DFT-r2SCAN predicts that the (001) surface of Ge5Si [P2_1/m] (d_slab = 9.7 Å, hydrogen termination) has an electron affinity of 3.62 eV.
MACE-MPA-0 (machine-learned potential) predicts that AgZn2BO4 [I-42m] (remark: without LO-TO splitting) has a top optical phonon of 828 cm-1.
DFT-PBEsol gives HfSn3O8 [P2] an energy of formation of -2.22 eV/atom.
r2SCAN+SOC gives a neutral Ga-site vacancy (V_Ga) (5-fold site) in Ba2AuGa3Ge4 [P-4m2] (supercell size: 40 atoms, reference: pure elements) (remark: doubtful: it includes the strain energy of another functional's geometry) a defect formation energy of 1.09 eV.
GW (G0W0 from r2SCAN) predicts that a neutral Ba self-interstitial (Ba_i) in Ba2BiNbO6 [R3] (30 atoms per supercell) has a theoretical widest gap near the Fermi level of 2.329 eV and a theoretical gap between filled and empty levels of 0.670 eV. In the lab, Ba2BiNbO6 (double perovskite, R-3) shows a band gap of 2.8 eV (film, 300 K, UV-vis-NIR absorption).
DFT-HSE06 predicts that the (100) surface of Sc3AuO6 [P-1] (film thickness 6.4 Å) has an ionization energy of 6.87 eV.
vdW-DF-C09 predicts that a nanosheet of CaOCl [C2/m] (thickness of 2 layers) has a hole mass (harmonic mean over directions) of 1.721 m_e.
DFT-PBEsol gives neutral antisite Mo on the Ir sublattice (Mo_Ir) in MoIrSi [Pnma] (24 atoms per supercell) a density of states within about 0.4 eV of the Fermi level of 0.729 states/eV per atom.
DFT-PBEsol gives Sr2IrZn [R3m] an elastic constant C13 of 8.98 GPa, an elastic constant C33 of 23.97 GPa, an elastic constant C44 of 4.44 GPa and a Poisson's ratio (Hill average) of 0.321.
DFT-r2SCAN gives the (11-20) surface of GaAl3N3As [P3m1] (film thickness 6.5 Å) a mean distance to the nearest neighbour of 1.909 Å, a distance between the film's outermost nuclei of 6.689 Å and a shortest distance between two atoms of 1.780 Å.
DFT-PBEsol predicts that Mg3Zn4Cd2Se9 [Cm] has a hole mass (harmonic mean over directions) of 0.268 m_e and an energy of mixing from MgCd2Se3 and MgZn2Se3 in the P3m1 structure of -0.507 meV/atom.
DFT-HSE06 predicts that In substituting for Sn in NbSnS2Se2 [P-3m1] (1 in 4) (remark: doubtful: it includes the strain energy of another functional's geometry) has a substitution energy of 0.12 eV.
DFT-PBEsol predicts that the (10-10) surface of Sr2Ag3In6 [P-62m] (film thickness 14.6 Å) has a surface energy of 0.73 J/m2.
PET-OMAD-S (machine-learned potential) gives Sb incorporated on the Ti sublattice (Sb_Ti) in L12 TiPd3 (substituted fraction x = 1/8) a substitution energy of 1.19 eV.
DFT-HSE06 gives the (010) surface of Cs2Al2P2S [C2/m] (film thickness 9.9 Å) a theoretical smallest direct gap of 2.366 eV.
DFT-HSE06 gives Hf4Pt3Au [Pm] a density of states within about 0.4 eV of the Fermi level of 0.470 states/eV per atom.
DFT-r2SCAN predicts that La2Rh3Ge [R-3m] has a lattice constant a of 5.726 Å and a lattice constant c of 12.02 Å.
DFT-r2SCAN gives the (11-20) surface of VMo3Ga2C2 [P3m1] (4.5 Å film) (remark: doubtful: the average over energy may be far from the value at the Fermi level itself, and can even change the other way) a density of states within about 0.2 eV of the Fermi level of 0.701 states/eV per atom.
DFT-PBEsol predicts that a neutral In-site vacancy (V_In) (site 1 of 3) in ordered In0.375Al0.625P0.75Sb0.25 [Cm] (supercell size: 48 atoms, reference: pure elements) has a defect formation energy of 2.86 eV.
DFT (LDA) predicts that the (010) surface of BaMgSi [Pnma] (11.9 Å film) (remark: doubtful: it includes the strain energy of another functional's geometry) has a surface energy of 0.88 J/m2.
HISS predicts that ordered Hf2.5Ti0.5Rh4In [P2/m] (remark: doubtful: it includes the strain energy of another functional's geometry) has an energy of mixing from Hf3Rh4In and Ti3Rh4In in the R-3m structure of 3.757 meV/atom.
DFT-r2SCAN gives Al4N3P [P3m1] a lattice constant a of 3.269 Å and a lattice constant c of 10.76 Å.
DFT-r2SCAN gives Fe incorporated on the Cu sublattice (Fe_Cu) in CaCu6O8 [Fm-3m] (substituted fraction x = 1/24) (remark: doubtful: the cells may be in different spin or electronic states, so their differences needn't come from the stated change) a lattice constant a of 9.157 Å and a change in volume per atom of 0.284 %.
DFT-PBEsol gives the (001) surface of YbFe4Ge2 [P4_2/mnm] (film thickness 9.4 Å) a net moment of 1.09 μB/atom.